Compound & Space group & System & Method & Remark & Computed Eg [eV] & measured \\
\hline
Cu2 O5 S2 Sc2 Sr3 & I4/mmm, No. 139 & - & HSEsol & - & 3.16 & band gap 3.3 eV (polycrystal, 295 K, diffuse reflectance) \\
layered LiVO2 & R-3m, No. 166 & - & PBEsol & - & 0.00 & - \\
B6 P1 & R-3m, No. 166 & on the r2SCAN structure & G₀W₀@HSE06 & - & 3.51 & band gap 3.3 eV (300 K, indirect) \\
cesium zinc tin selenide (Cs2ZnSn3Se8) & P2_12_12_1, No. 19 & on the r2SCAN+rVV10 structure & HSE06 & it relaxed far from the starting structure & 2.02 & band gap 2.12 eV (orthorhombic) \\
GdScS3 & Pnma & on the r2SCAN structure & r2SCAN+U, with Gd³⁺ and U = 5 eV & - & 2.05 & band gap 2.1 eV (optical band gap) \\
calcium tantalum oxide (CaTa4O11) & P6_322, No. 182 & on the r2SCAN structure & an optimally tuned hybrid with spin-orbit coupling & - & 5.55 & band gap 4.4 eV (powder) \\
tetragonal TlInSe2 & - & - & HSE06+D3 & - & 0.93 & band gap 1.1 eV \\
Ag2 Rb1 S4 Sb1 & P3_221, No. 154 & - & vdW-DF2 & - & 0.64 & - \\
NaInSe2 & R-3m & on the r2SCAN structure & HSE06 & - & 1.84 & - \\
zinc-blende InP & F-43m & - & B3LYP & - & 1.27 & band gap 1.35 eV (300 K) \\
F12 H24 N6 O12 S3 Sb4 & P3, No. 143 & - & LDA & - & 4.01 & - \\
Ca2Ge & Pnma & on the r2SCAN structure & HSE06 & - & 0.74 & - \\
rock-salt YbTe & - & - & B3LYP & - & 2.03 & band gap 1.8 eV (from the 4f states to the 5d bands, at an unstated temperature) \\
orthorhombic BaBr2 & Pnma & - & optB86b-vdW & - & 4.18 & - \\
PbBiO2Cl & Cmcm & on the r2SCAN structure & G₀W₀@r2SCAN, plus r2SCAN's shift by spin-orbit coupling & - & 3.30 & optical gap 2.45 eV (at an unstated temperature, by diffuse reflectance, on a powder) \\
O1 S6 Sn2 Sr2 Zn1 & P-42_1m, No. 113 & on the r2SCAN structure & mTASK & - & 3.44 & band gap 3.52 eV (tetragonal) \\
Ge1 In2 Na2 Se6 & Cc, No. 9 & on the r2SCAN+rVV10 structure & G₀W₀@r2SCAN & - & 3.04 & band gap 2.47 eV (monoclinic) \\
Rb3Nb2AsSe11 & Cc & on the r2SCAN+rVV10 structure & PBEsol+DMFT at 600 K with a fixed double counting, paramagnetic & - & 1.50 & - \\
β-PbF2 & - & - & HSE06 & - & 5.74 & band gap 5.0 eV (cubic) \\
Fe1 P1 S3 & C2/m, No. 12 & - & PBE+D3 & D3 may have made this false & 0.31 & - \\
AlI3 & P21/c & - & r2SCAN & - & 3.58 & - \\
braunite (Mn7SiO12) & - & - & r2SCANh & - & 1.27 & - \\
NaCl-type CsF & - & on the r2SCAN structure & G₀W₀@r2SCAN, plus r2SCAN's shift by spin-orbit coupling & - & 9.04 & band gap 9.9 eV (rocksalt) \\
orthorhombic FeSe2 & - & - & r2SCAN0 & - & 3.00 & band gap 0.9 eV \\